Simulation summary

Task: estimate the r2SCAN result for NbCrN2 [P3m1] (on the lattice of NbVN2).
Answer: mean density of states in a window of roughly ±0.2 eV centred on EF 0.410 states/eV per atom, average band velocity magnitude at EF 3.373 10⁵ m/s, near-EF spin polarization 12.39 % and largest local magnetic moment (spin contribution) 2.108 μ_B

Q: What does PBE give for Ba2Zr2N3F3 [P4mm, tetragonal] ((001)-plane biaxial strain: -1.5%)?
A: The strain perpendicular to the (001) plane is 1.682 %.

Q: What does optB88-vdW give for Cu4InGa3O8 [P-3m1, trigonal] (remark: doubtful)?
A: The harmonic mean of the directional hole effective masses is 1.792 m_e.

Task: estimate the PBE+D3(BJ) result for ordered SnS0.5Se1.5 [P2/m, monoclinic] (remark: doubtful).
Answer: theoretical direct gap Eg,dir 0.743 eV

Task: estimate the PBEsol result for wurtzite silicon carbide (wurtzite input cell).
Answer: E − E(P63mc, form 1) 3.38 meV per atom

Task: estimate the revPBE result for CsNaF2 [R-3m].
Answer: V/N 22 Å^3/atom

Q: What does GLLB-SC give for InGaAl4Sb6 [P3m1, trigonal]?
A: The electron effective mass m* is 0.08 m_e.

Task: estimate the PBEsol result for Ca2AuAgSb4 [P-4m2, tetragonal] (with the lattice vectors of La2AuAgSb4).
Answer: theoretical VBM–CBM gap 0.0 eV

Q: What does HSE06@PBE give for a nanosheet of gallium(II) selenide (with the lattice vectors of GaS)?
A: The CBM depth below vacuum is 3.3 eV.

Q: What does PBEsol give for rock-salt ZnTe [Fm-3m]?
A: The N(EF) is 0.532 states/eV per atom, the average band velocity magnitude at EF is 6.414 10⁵ m/s, the G_VRH is 23.28 GPa, the modulus of elasticity (Hill average) is 62.36 GPa, the single-crystal elastic constant C11 is 110.7 GPa and the single-crystal elastic constant C12 is 41.63 GPa.
Measurements on ZnTe (F-43m) find a shear modulus of 23.5 GPa and a Young's modulus of 61 GPa (literature aggregate value).

Task: estimate the LDA result for YAlO3 [Imma].
Answer: harmonic mean of the directional hole effective masses 0.991 m_e, G_VRH 110.5 GPa, modulus of elasticity (Hill average) 282.2 GPa, Poisson's ratio (Hill) 0.277 and longitudinal wave velocity of the polycrystalline aggregate 8.006 km/s
Experimentally, YAlO3 (Pnma) has a longitudinal speed of sound of 8.13 km/s (at room temperature, from the elastic moduli and density).

Q: What does PBE+D3(BJ) give for Janus SnSSe [P3m1] (remark: doubtful)?
A: The total (electronic + ionic) dielectric constant is 18.

Q: What does PET-OMat-S (machine-learned potential) give for MnCoPt6 [P4mm, tetragonal]?
A: The single-crystal elastic constant C44 is 98.26 GPa, the Poisson's ratio (Hill) is 0.335, the longitudinal wave velocity of the polycrystalline aggregate is 4.108 km/s, the transverse wave speed cT in a polycrystalline solid is 2.046 km/s and the θD from elastic constants is 277.7 K.

Q: What does PET-MAD-S 1.6 (machine-learned potential) give for ordered AlSb0.25As0.75 [P-43m, cubic]?
A: The empirically estimated Vickers hardness is 5.545 GPa, the longitudinal wave velocity of the polycrystalline aggregate is 5.359 km/s, the transverse wave speed cT in a polycrystalline solid is 3.089 km/s and the θD from elastic constants is 351.5 K.

Task: estimate the SevenNet-0 (machine-learned potential) result for Ni3Sn4 [C2/m, monoclinic] ((001)-plane biaxial strain: +0.5%).
Answer: V/N 18 Å^3/atom
In experiments on unstrained Ni3Sn4 (C2/m), the volume is 17.86 Å³/atom (diffraction).

Q: What does LDA give for alpha-lithium gallium oxide?
A: The theoretical direct gap Eg,dir is 4.235 eV.
As measured, LiGaO2 (Pna21) has a band gap of 5.2 eV.

Q: What does PBE give for ZrSiGe2 [Amm2] (remark: without LO-TO splitting)?
A: The ω_max(Γ) is 319 cm⁻¹.

Q: What does PBE give for In7PAs3Sb3 [Imm2]?
A: The E_form is -0.2 eV atom⁻¹.

Q: What does PBE+U give for Cu2Cr6B4O17 [Cm, monoclinic]?
A: The a is 15.39 angstrom, the b is 6.092 angstrom, the cell parameter along the c axis is 10.95 angstrom and the angle between the a and c axes of the conventional cell is 134.7 deg.

Q: What does MACE-MPA-0 (machine-learned potential) give for CuPtS2 [P-3m1, trigonal] (remark: without LO-TO splitting)?
A: The ω_max(Γ) is 238 cm⁻¹.

Task: estimate the PBEsol+D3 result for a nanosheet of ordered In0.5Ga0.5Te.
Answer: lowest zone-center optical phonon frequency (negative if imaginary) 36.11 cm⁻¹

Q: What does HSE06 give for a nanosheet of vanadium(III) oxide chloride (in-plane εxx = εyy = -2%)?
A: The largest local magnetic moment (spin contribution) is 1.878 μ_B.

Task: estimate the GW (G0W0@PBE) result for 2H-tungsten disulphide [P63/mmc, hexagonal].
Answer: theoretical VBM–CBM gap 1.5 eV
Measurements on it find a band gap of 1.4 eV (bulk, indirect).

Task: estimate the RPBE result for YMn2Ge2C [P4/mmm, tetragonal] (spin polarization neglected).
Answer: mean density of states in a window of roughly ±0.4 eV centred on EF 0.774 states/eV per atom

Task: estimate the PBE result for Ni2PCl [P-4m2, tetragonal].
Answer: V/N 16 Å^3/atom

Q: What does GW (G0W0@PBE) give for Mg2ZnO3 [P-3m1, trigonal]?
A: The theoretical direct gap Eg,dir is 5.639 eV.

Task: estimate the PBE result for fluorite cadmium(II) fluoride [Fm-3m, cubic] (at a pressure of 12 GPa).
Answer: harmonic mean of the directional hole effective masses 2.817 m_e

Q: What does revPBE give for IrAgCdSn [P21, monoclinic] ((100)-plane biaxial strain: +1.6%)?
A: The mean density of states in a window of roughly ±0.2 eV centred on EF is 0.235 states/eV per atom.

Q: What does PBE give for TiBiSc2O6 [R32] (at 2 GPa)?
A: The a is 5.593 angstrom, the cell parameter along the c axis is 13.99 angstrom, the volumetric mass density is 5.820 g/cm3, the mean NN distance is 2.003 angstrom, the minimum first-shell distance around Ti is 1.861 angstrom and the distance from titanium to the furthest atom in its first coordination sphere is 1.861 angstrom.

Q: What does PBE give for WTiS2Te2 [P-6m2, hexagonal] (at a pressure of 6 GPa)?
A: The mean density of states in a window of roughly ±0.2 eV centred on EF is 0.470 states/eV per atom, the near-EF spin polarization is 26.45 % and the largest local magnetic moment (spin contribution) is 0.419 μ_B.

Q: What does PBE give for CaAgGe [P-62m, hexagonal] ((0001)-plane biaxial strain: +1%)?
A: The mean density of states in a window of roughly ±0.2 eV centred on EF is 0.602 states/eV per atom, the energy relative to the unstrained structure is 1.216 meV per atom and the average in-plane normal stress (+ tensile, − compressive) is 0.860 GPa.

Task: estimate the r2SCAN result for ScAlNb2O8 [C222, orthorhombic].
Answer: V/N 12 Å^3/atom